Calculated properties

* SrLaMnTaO6 (No. 7): HSE06 hybrid DFT calculated Eg (direct) 4.18 eV, density 7.01 g/cm^3, energy relative to competing phases -16 meV/atom
* Ti2WMo2Mn6In (No. 71), double counting: fixed, bands: pbesol, kelvin: 600: PBEsol+DMFT at 600 K with a fixed double counting, paramagnetic DMFT spectral gap in the paramagnetic state 0.0 eV, correlation-induced mass enhancement calculated with DMFT 1.80, DMFT Sommerfeld coefficient per mole of formula units 53.4 mJ/(mol K²), largest screened local moment along one axis from paramagnetic DMFT 0.74 Bohr magnetons, maximum instantaneous local moment along a single axis (DMFT) 2.17 Bohr magnetons
* VO (Pmmn): the RPA on the spins' coupling (on r²SCAN+U's orbitals) RPA ferromagnetic stabilization energy -376 meV per magnetic atom
* Cu4FeS4 (copper iron sulfide) (No. 121): the RPA on a reaction (on r²SCAN's orbitals, with some energies from r²SCAN) (remark: from its rivals) average discharge voltage to a 0.05 V cutoff vs. Li metal (RPA) 1.56 V
* SnO2 (tin oxide) (No. 87): r²SCAN+U+rVV10 average volume per atom 14.9 Å³/atom [experiment: SnO2 (P42/mnm): volume 11.91 Å³/atom (diffraction)]
* Sc2SbS5 (C2/m): r²SCAN+rVV10 calculated Eg (direct) 1.43 eV
* LaYCo2Ni6B2 (P6/mmm), compare: mixture: RPBE RPBE equilibrium volume 13.21 Å³/atom, E_form (GGA-RPBE) -0.359 eV atom⁻¹, RPBE max. site moment 1.47 Bohr magnetons
* ErMnRu2B4 (erbium manganese ruthenium boride) (No. 187): r2SCAN meta-GGA (remark: 4f moments left out) magnetization M 0.00 μB/atom
* Mn2CoGa (P42/mnm): r2SCAN meta-GGA maximum on-site magnetic moment 3.51 Bohr magnetons, saturation magnetisation μ_0M_s 0.00 T, magnitude of the spin polarisation P at the Fermi energy 0.00 %, FM stabilisation energy against the most favourable competing order -151 meV per magnetic atom [experiment: Mn2CoGa (F-43m): saturation moment per atom 0.5125 μB (polycrystal, 5 K, SQUID VSM magnetisation)]
* half-Heusler TiIrAs (F-43m), (111) surface: GGA-PBEsol (remark: may be polar) surface energy 1.82 J/m^2
* PtSc2S4 (platinum scandium sulfide) (No. 2): r²SCAN+rVV10 average volume per atom 20.3 Å³/atom
* LaMnF6 (lanthanum manganese fluoride) (No. 15): HSE06 hybrid DFT (remark: the magnetic order is undecided) magnetization M 0.50 μB/atom
* Ba2HfNbTe6 (barium hafnium niobium telluride) (No. 123): r2SCAN meta-GGA magnetization M 0.00 μB/atom
* KNa13LaTcSi4O20 (No. 1): r2SCAN meta-GGA density 3.09 g/cm^3, energy relative to competing phases 63 meV/atom, cohesion energy 4.81 eV atom⁻¹
* TaIrSi (tantalum iridium silicide) (No. 62): r2SCAN meta-GGA formation energy from the elements -0.88 eV atom⁻¹
* Ba8Zr8O23 (P4/mmm), no spin: r2SCAN meta-GGA average volume per atom 15.2 Å³/atom
* CuFeO2 (Amm2): r²SCAN+U shear modulus 40 GPa, Young modulus 111 GPa
* K6Ag6BrF23 (Cm): HSE06 hybrid DFT calculated Eg (direct) 2.40 eV, calculated band gap including spin-orbit coupling 2.37 eV
* Fe2Si3 (iron silicide) (No. 116): r2SCAN meta-GGA density 5.56 g/cm^3, cohesion energy 4.84 eV atom⁻¹
* Co-Ni compound Co8Ni5 (No. 166): r2SCAN meta-GGA magnetization M 1.45 μB/atom
* Co-Ni-Pt compound Co8Ni3Pt5 (No. 123): r2SCAN meta-GGA bulk modulus B 223 GPa
* Y-Fe-Ru compound Y2Fe3Ru (No. 166), (01-12) facet: r2SCAN meta-GGA surface energy 1.67 J/m^2
* InAlO (P21/c): r2SCAN meta-GGA average volume per atom 17.0 Å³/atom
* La2WO5 (lanthanum tungsten oxide) (No. 12): r2SCAN meta-GGA formation energy from the elements -3.19 eV atom⁻¹
* MoSbO5 (No. 2): HSE06+D3 formation energy from the elements -1.61 eV atom⁻¹
* Ca3Zr4As3 (Im-3m): r2SCAN meta-GGA (remark: the magnetic order is undecided) magnetization M 0.00 μB/atom
* TbCrO3 (Pnma): HSE06 hybrid DFT mean AM spin splitting at the HSE06 level 0.023 eV
* AlClF4 (No. 14): derived from DFT (r²SCAN) r²SCAN bandgap before the G₀W₀ correction 3.49 eV
* bcc Fe (No. 229): r2SCAN meta-GGA average volume per atom 11.8 Å³/atom [experiment: volume 11.64 Å³/atom (10 K, diffraction)]
* Na2SnOsO6 (P21/c): r2SCAN meta-GGA average volume per atom 11.3 Å³/atom
* AlGeSiTe (No. 164): G0W0 from r²SCAN (with r²SCAN's spin-orbit coupling added) calculated direct bandgap Eg,dir (G0W0 with SOC) 1.70 eV, smallest vertical gap minus band gap by single-shot GW including spin-orbit effects 0.26 eV
* In2Zr3TiS8 (indium zirconium titanium sulfide) (No. 166): r2SCAN meta-GGA calculated band gap 0.00 eV